Simulation summary

Crystal; Symmetry; Case; experiment; Theory; V/N [Å^3/atom]
graphite (C); P63/mmc; +2% biaxial strain in the (0001) plane; unstrained C (P63/mmc): volume 8.82 Å³/atom (diffraction); LDA; 9.0
Sr-Mg compound SrMg₃; P6₃/mmc, no. 194; +0.75% (0001) biaxial strain; -; GGA-PBEsol; 29.4
ordered Hf₀.₅Zr₀.₅; P-6m2, no. 187; under 4.5 GPa pressure; -; PET-OMAD-S (machine-learned potential); 21.1
Pb₂SnTiO₆ (lead tin titanium oxide); Fm-3m, no. 225; -0.75% (001) biaxial strain; -; PBEsol+U; 12.7
LaCo₂Ge₂ (lanthanum cobalt germanide); I4/mmm, no. 139; under 8 GPa pressure; -; LDA; 15.2
ordered Sn₀.₁₂₅Ge₀.₈₇₅; R3m, no. 160; +3% (0001) biaxial strain; -; GGA-PBE; 27.4
FeNiO₂ (iron nickel oxide); P4/mmm, no. 123; -; -; PET-OMat-S (machine-learned potential); 10.0
Co-Cu-Al compound CoCuAl₂; P4/mmm, no. 123; +1.5% [001] uniaxial strain; -; GGA-PBE; 12.5
Co3NiSi8; R-3m; -3% uniaxial strain along [1-100]; -; PET-OMAD-S (machine-learned potential); 12.4
In₄C₂Ge; R3m, no. 160; under 8 GPa pressure; -; rev-vdW-DF2; 18.4
Sr2ZrTiO6; P4/mmm; at 10 GPa; -; PET-OMat-S (machine-learned potential); 12.7
BaNaP₆ (barium sodium phosphide); Cm, no. 8; -; -; r²SCAN; 23.3
rutile TiO₂; P4₂/mnm, no. 136; under 7.5 GPa pressure; TiO2 (P42/mnm) at ambient pressure: volume 10.40 Å³/atom (diffraction); MACE-MPA-0 (machine-learned potential); 10.3
Hf₅Nb₃C₈ (hafnium niobium carbide); P4mm, no. 99; -; -; GGA-PBEsol; 11.8
L10 FePd; -; under 10 GPa pressure; -; PET-OMat-S (machine-learned potential); 12.4
Sr₃ZrHf₂O₉ (strontium zirconium hafnium oxide); P4/mmm, no. 123; -2.25% (110) biaxial strain; -; r²SCAN; 13.6
W2SSe3; P3m1; -; -; rev-vdW-DF2; 19.9
InAlAsSb; Pmm2; -; -; PBE+D3(BJ); 28.8
Sr₂CoGaO₅ (strontium cobalt gallium oxide); Fmmm, no. 69; -; -; PBE+U; 13.8
WTiCN; P-3m1, no. 164; -0.75% (0001) biaxial strain; -; GGA-PBEsol; 10.0
TiSnTe₄ (titanium tin telluride); P2/m, no. 10; -2% [010] uniaxial strain; -; r²SCAN+D3(BJ)-ATM; 30.2
Mo₂SSe₂Te; P3m1, no. 156; -0.8% (0001) biaxial strain; -; PBE+D3(BJ); 19.8
GeSiN₂O; Cm, no. 8; -1% [100] uniaxial strain; -; PET-MAD-S 1.6 (machine-learned potential); 12.6
MoReSe₄ (molybdenum rhenium selenide); P-6m2, no. 187; -; -; rev-vdW-DF2; 20.3
RuCo2NiSi8; Pmmm; +1.5% biaxial strain in the (001) plane; -; r²SCAN; 13.3
ordered Hg₀.₅Zn₀.₅Se; P3m1, no. 156; +1.6% (10-10) biaxial strain; -; GGA-PBEsol; 26.0
ε-In₂S₃; -; -; volume 21.83 Å³/atom (diffraction); r²SCAN; 22.3
B33 CuZr; -; -1.5% (100) biaxial strain; -; rev-vdW-DF2; 17.3
La₂Au₄GaSb (lanthanum gold gallium antimonide); R-3m, no. 166; -; -; PET-MAD-S 1.6 (machine-learned potential); 23.0
β-FeB; Pnma, no. 62; +1.6% (001) biaxial strain; unstrained FeB (Pnma): volume 8.23 Å³/atom (300 K, diffraction); PET-OMat-S (machine-learned potential); 8.1
B₂NAs; R3m, no. 160; -; -; GGA-PBE; 9.9
CoCO3; R-3c; no spin; CoCO3 (R-3c): volume 9.37 Å³/atom (diffraction); GGA-PBE; 8.7